Measurements on unstrained LiInO2 (tetragonal, I41/amd) find a band gap of 4.0 eV (powder, UV-vis diffuse reflectance). When LiInO2 [I41/amd] (-1.5% biaxial strain in the (001) plane) is calculated with DFT-PBEsol, the computed energy gap is 1.85 eV.
We ran DFT-PBE on cubic Sr$_{4}$Bi$_{3}$ [I$\bar{4}$3d] and found that its computed energy gap is 0.00 eV.
When monoclinic BPO$_{4}$ (boron orthophosphate) [C2] is calculated with PBE0@PBE, the computed energy gap is 6.73 eV.
When unstrained Cd0.5Zn0.5Se (alloy, F-43m) is measured, the band gap is 2.1 eV (experimental value quoted from Adachi's 2009 compilation). We ran HSE06@PBE on trigonal ordered Cd$_{0.5}$Zn$_{0.5}$Se [P3m1] (-3% [1$\bar{1}$00] uniaxial strain, lateral dimensions fixed) and found that its computed energy gap is 1.62 eV.
We ran DFT-PBEsol on orthorhombic ordered Hf$_{0.25}$Ti$_{0.75}$Si [Pmmm] (+1% biaxial (010) strain at constant perpendicular cell length) and found that its computed energy gap is 0.00 eV.
We ran DFT-PBEsol on LiCuInGaO4 [P3m1] and found that its computed energy gap is 0.18 eV.
When rhombohedral ordered Hg$_{0.5}$Zn$_{0.5}$Te [R3m] (at the lattice parameters of CdZnTe$_{2}$) is calculated with DFT (LDA), the computed energy gap is 0.00 eV.
We ran PBE0 on Lu2ScAlO6 [P4/mmm] and found that its computed energy gap is 4.84 eV.
When orthorhombic ScTaGa$_{2}$As$_{2}$ [F222] is calculated with DFT (LDA), the computed energy gap is 0.00 eV.
When cubic Ga$_{4}$AsN$_{3}$ [P$\bar{4}$3m] is calculated with DFT-PBE, the computed energy gap is 0.00 eV.
When a two-dimensional (2D) nanosheet of MoSSe (+4.8% equibiaxial in-plane strain) is calculated with HSE06@PBE, the computed energy gap is 1.37 eV.
We ran DFT-PBE on rock-salt titanium(IV) carbide (+1.5% biaxial strain parallel to (001)) and found that its computed energy gap is 0.00 eV.
When trigonal ordered In$_{0.75}$Ga$_{0.25}$Se [P3m1] (+2% biaxial (10$\bar{1}$0) strain at constant perpendicular cell length) is calculated with HSE06@PBE, the computed energy gap is 0.82 eV.
We ran DFT-PBE on cubic Li$_{3}$VTe$_{4}$ [Pm$\bar{3}$m] and found that its computed energy gap is 0.00 eV.
When RbLaAl2As2 [Pm] is calculated with HSE06@PBE (remark: doubtful: the step to a band edge, which was taken from another method's bands, may not hold here), the computed energy gap is 0.45 eV.
When orthorhombic AlB$_{3}$N$_{4}$ [Imm2] (under an applied pressure of 1.5 GPa) is calculated with DFT (LDA) (remark: doubtful: the k-points may have missed a band edge, or a crossing of bands), the computed energy gap is 2.98 eV.
We ran rev-vdW-DF2 on Ge2InGaTe5 [P3m1] (+2% biaxial strain in the (0001) plane, other dimensions held) and found that its computed energy gap is 0.00 eV.
We ran DFT (LDA) on orthorhombic ordered Ga$_{0.4}$Al$_{0.6}$Sb [Imm2] (-2.25% biaxial strain parallel to (100)) and found that its computed energy gap is 0.55 eV.
We ran HSE06@PBE on thortveitite-type indium pyrosilicate (+2% biaxial strain parallel to (001)) and found that its computed energy gap is 4.51 eV.
We ran MS2 on hexagonal WBiF [P$\bar{6}$m2] (under an applied pressure of 1 GPa) and found that its computed energy gap is 0.00 eV.
When monoclinic MgMnO$_{2}$ [C2/m] is calculated with HSEsol, the computed energy gap is 3.50 eV.
Measurements on unstrained TlBr (cubic, Pm-3m) find a band gap of 2.68 eV (298 K). We ran PBE+SOC on rock-salt thallium monobromide [Fm$\bar{3}$m] (at the lattice parameters of TlI) and found that its computed energy gap is 2.43 eV.
Experiment gives SnO2 (P42/mnm) a band gap of 3.5 eV (approximate). We ran HSE06@PBE on SnO2 [P6222] and found that its computed energy gap is 3.72 eV.
As measured, unstrained HfSiO4 (amorphous) has a band gap of 6.0 eV. We ran RPBE on HfSiO4 [I-4m2] (+1.5% biaxial strain in the (001) plane, other dimensions held) and found that its computed energy gap is 3.76 eV.